DFT results

Li2GeO3 (lithium metagermanate) (Cmc2_1, No. 36) by G0W0 with the Bethe-Salpeter equation (from r²SCAN) => theoretical optical gap by G0W0 and the Bethe-Salpeter equation 6.10 eV, energy of the lowest direct exciton by G0W0 and the Bethe-Salpeter equation 6.13 eV, theoretical binding energy of the exciton that the optical gap counts 0.90 eV [experiment: optical gap = 6.0 eV]
Be2TeSe (I-42d) by G0W0 with the Wannier-Mott model (from r²SCAN) (remark: with the binding by the Wannier-Mott model) => theoretical optical gap by G0W0 and the Bethe-Salpeter equation 3.42 eV, energy of the lowest direct exciton by G0W0 and the Bethe-Salpeter equation 3.42 eV
α-hafnium oxyphosphate (C2/m, No. 12) by G0W0 with the Bethe-Salpeter equation (from r²SCAN) (remark: estimated for the indirect exciton, with the direct one at 6.90 eV) => theoretical optical gap by G0W0 and the Bethe-Salpeter equation 6.74 eV
SnTi3O8 (P2, No. 3) by G0W0 with the Bethe-Salpeter equation (from r²SCAN) (remark: estimated for the indirect exciton, with the direct one at 3.94 eV) => theoretical optical gap by G0W0 and the Bethe-Salpeter equation 3.73 eV
Zn4Se3S (P-43m, No. 215) by G0W0 with the Wannier-Mott model (from r²SCAN) (remark: with the binding by the Wannier-Mott model) => theoretical optical gap by G0W0 and the Bethe-Salpeter equation 2.86 eV, energy of the lowest direct exciton by G0W0 and the Bethe-Salpeter equation 2.86 eV
wolframite-type scandium orthoniobate (P2/c, No. 13) by G0W0 with the Bethe-Salpeter equation (from r²SCAN) => theoretical optical gap by G0W0 and the Bethe-Salpeter equation 4.68 eV, energy of the lowest direct exciton by G0W0 and the Bethe-Salpeter equation 4.72 eV, theoretical binding energy of the exciton that the optical gap counts 0.80 eV [experiment: band gap = 4.8 eV (monoclinic wolframite-type, powder, UV-vis diffuse reflectance)]
ZrGe2O6 (P-31m, No. 162) by G0W0 with the Bethe-Salpeter equation (from r²SCAN) (remark: estimated for the indirect exciton, with the direct one at 5.36 eV) => theoretical optical gap by G0W0 and the Bethe-Salpeter equation 5.15 eV
GaOF (Pmn2_1, No. 31) by G0W0 with the Bethe-Salpeter equation (from r²SCAN) => theoretical optical gap by G0W0 and the Bethe-Salpeter equation 4.87 eV, energy of the lowest direct exciton by G0W0 and the Bethe-Salpeter equation 4.87 eV, theoretical binding energy of the exciton that the optical gap counts 0.39 eV
Ga(NH3)3F3 (P21/c) by G0W0 with the Bethe-Salpeter equation (from r²SCAN) => theoretical optical gap by G0W0 and the Bethe-Salpeter equation 8.08 eV, energy of the lowest direct exciton by G0W0 and the Bethe-Salpeter equation 8.11 eV, theoretical binding energy of the exciton that the optical gap counts 0.99 eV
corundum-type Ta2Mg4O9 (P-3c1, No. 165) by G0W0 with the Bethe-Salpeter equation (from r²SCAN) => theoretical optical gap by G0W0 and the Bethe-Salpeter equation 5.83 eV, energy of the lowest direct exciton by G0W0 and the Bethe-Salpeter equation 5.83 eV, theoretical binding energy of the exciton that the optical gap counts 1.11 eV
KErTe2 (R-3m) by G0W0 with the Bethe-Salpeter equation (from r²SCAN) (remark: estimated for the indirect exciton, with the direct one at 3.44 eV; 4f levels left out) => theoretical optical gap by G0W0 and the Bethe-Salpeter equation 2.37 eV
K2HfF6 (potassium hafnium fluoride) (Fm-3m, No. 225) by G0W0 with the Bethe-Salpeter equation (from r²SCAN) => theoretical optical gap by G0W0 and the Bethe-Salpeter equation 9.53 eV, energy of the lowest direct exciton by G0W0 and the Bethe-Salpeter equation 9.53 eV, theoretical binding energy of the exciton that the optical gap counts 2.18 eV
ZnAg2SiTe4 (I-4, No. 82) by G0W0 with the Wannier-Mott model (from r²SCAN) (remark: with the binding by the Wannier-Mott model) => theoretical optical gap by G0W0 and the Bethe-Salpeter equation 1.67 eV, energy of the lowest direct exciton by G0W0 and the Bethe-Salpeter equation 1.67 eV
SnZn2S4 (I-42m, No. 121) by G0W0 with the Wannier-Mott model (from r²SCAN) (remark: with the binding by the Wannier-Mott model) => theoretical optical gap by G0W0 and the Bethe-Salpeter equation 3.11 eV, energy of the lowest direct exciton by G0W0 and the Bethe-Salpeter equation 3.11 eV
HfBaN2 (P4/nmm, No. 129) by G0W0 with the Wannier-Mott model (from r²SCAN) (remark: with the binding by the Wannier-Mott model) => theoretical optical gap by G0W0 and the Bethe-Salpeter equation 2.41 eV, energy of the lowest direct exciton by G0W0 and the Bethe-Salpeter equation 2.42 eV [experiment: band gap = 2.17 eV (polycrystal, optical absorption edge)]
Y2O2(O2) (C2/m) by G0W0 with the Bethe-Salpeter equation (from r²SCAN) (remark: estimated for the indirect exciton, with the direct one at 4.81 eV) => theoretical optical gap by G0W0 and the Bethe-Salpeter equation 4.68 eV